Computed values

YNbO4 (space group P2/c, monoclinic) by HSE06@PBE → computed band gap 5.42 eV [measured: YNbO4 (C2/c): optical gap 4.1 eV (absorbance spectrum)]
WMoSeSTe2 (space group P3m1), neutral W-on-Te antisite (site 1 of 4), 36-atom cell by rev-vdW-DF2 (remark: doubtful: the moment doesn't fit the electron count, so bands are partly filled on this k-mesh) → net spin moment of the cell 1.585 μB, largest spin moment on one atom 0.651 μB
1T'-MoTe2, two-dimensional crystal, 2-layer by DFT-LDA → work function 4.67 eV [measured: MoTe2 (1T' (monoclinic), P21/m): work function 4.5 eV (film, UPS)]
Rb2S3 (100) (space group Cmc21, orthorhombic), 11.3 Å thick film by GGA-PBE → mean distance to the nearest neighbour 2.575 Å, distance between the film's outermost nuclei 10.71 Å, shortest distance between two atoms 2.081 Å
PtCu5 (100) (space group C2/m, monoclinic), 5.2 Å thick film by GGA-PBEsol → density of states within about 0.2 eV of the Fermi level 0.430 states/eV per atom
Nb2RhGa (110) (space group Pmmm, orthorhombic), 4.6 Å thick film by GGA-PBE (remark: doubtful: it includes the strain energy of another functional's geometry) → surface energy 1.58 J/m2
NiTeSe (space group P3m1, trigonal), substitutional Co impurity at the Ni site, 1 out of 9 by r²SCAN+rVV10 → substitution energy 0.05 eV
Ge3SiO8 (space group C2/m) by PBEsol+D3 → formation energy -1.99 eV/atom